According to rigid-ion Morse (force field), BaSrZr2O6 [R3m] (remark: doubtful) has a Hill-averaged shear modulus GH of 102.7 GPa, a Hill-averaged Young's modulus of 259.0 GPa, an elastic modulus C11 of 387.7 GPa, an elastic modulus C12 of 77.63 GPa, an elastic modulus C44 of 77.44 GPa and a Voigt-Reuss-Hill Poisson ratio ν_VRH of 0.262.
According to GFN1-xTB (tight binding), wurtzite gallium nitride has a Hill-averaged shear modulus GH of 52.91 GPa, a Hill-averaged Young's modulus of 134.4 GPa, an elastic modulus C11 of 175.4 GPa, an elastic modulus C12 of 64.32 GPa, an elastic modulus C13 of 49.33 GPa and an elastic modulus C33 of 201.1 GPa. When it is measured, the shear modulus is 123 GPa (isotropic average of measured elastic constants), the Young's modulus is 308 GPa (single crystal), the C11 is 390 GPa (298 K), the C12 is 145 GPa (298 K), the C13 is 106 GPa (wurtzite) and the C33 is 398 GPa (single crystal, 300 K).
According to SevenNet-l3i5 (machine-learned potential), tetragonal Ca1 O6 Pb1 Sn2 [P4/mmm, tetragonal] has a Hill-averaged shear modulus GH of 77.69 GPa, a Hill-averaged Young's modulus of 197.8 GPa, an elastic modulus C11 of 271.5 GPa, an elastic modulus C12 of 83.55 GPa, an elastic modulus C13 of 80.93 GPa and an elastic modulus C33 of 274.7 GPa.
According to DFT-LDA, tetragonal C3 Pb1 Si2 [I-4m2, tetragonal] has a Hill-averaged shear modulus GH of 141.7 GPa, a Hill-averaged Young's modulus of 339.3 GPa, an elastic modulus C11 of 416.8 GPa, an elastic modulus C12 of 32.47 GPa and an elastic modulus C13 of 119.9 GPa.
At the PET-OMAD-S (machine-learned potential) level, R8 germanium shows a Hill-averaged shear modulus GH of 36.78 GPa, a Hill-averaged Young's modulus of 91.19 GPa and a total energy with respect to the P63/mmc structure of 106.7 meV/atom. When Ge (Fd-3m) is measured, the shear modulus is 54.8 GPa and the Young's modulus is 128 GPa.
According to GFN1-xTB (tight binding), orthorhombic Al1 As1 In4 P4 [Imm2, orthorhombic] has a Hill-averaged shear modulus GH of 23.26 GPa, a Hill-averaged Young's modulus of 62.47 GPa, a Voigt-Reuss-Hill Poisson ratio ν_VRH of 0.343, an empirical-model Hv of 3.512 GPa, a longitudinal acoustic velocity (polycrystalline average) of 4.675 km/s and a transverse elastic wave velocity in the polycrystal of 2.285 km/s.
At the MACE-MPA-0 (machine-learned potential) level, Sn6SSe3Te2 [P3m1] shows a Hill-averaged shear modulus GH of 11.64 GPa, a Hill-averaged Young's modulus of 30.07 GPa, a Voigt-Reuss-Hill Poisson ratio ν_VRH of 0.292, a longitudinal acoustic velocity (polycrystalline average) of 2.595 km/s, a transverse elastic wave velocity in the polycrystal of 1.408 km/s and a Debye temperature from elastic constants of 152.0 K.
At the DFT (PBEsol) level, CsCl-type ruthenium monosilicide [Pm-3m, cubic] shows a Hill-averaged shear modulus GH of 119.2 GPa, a Hill-averaged Young's modulus of 312.8 GPa, an elastic modulus C11 of 539.1 GPa, an elastic modulus C12 of 147.6 GPa and an elastic modulus C44 of 84.47 GPa.